{"compound": "Br6 Cs2 Mn1 Pb1", "space_group": "P-3m1, #164", "method": "r2SCAN", "remark": "doubtful", "reciprocal of the direction-averaged inverse hole effective mass [m0]": 2.006}
{"compound": "C1 Ge9", "space_group": "R3m, #160", "method": "PBEsol", "remark": "without LO-TO splitting", "highest-frequency Γ mode without LO–TO splitting [cm^-1]": 620}
{"compound": "Cu2 La1 O4 Y1", "space_group": "P-3m1, #164", "method": "MN12-SX", "calculated VBM–CBM gap [eV]": 3.84}
{"compound": "YRh", "space_group": "P21/m", "method": "BLYP", "mean atomic volume [Å^3/atom]": 22.4, "lab value": "YRh (Pm-3m): volume 19.77 Å³/atom (diffraction)"}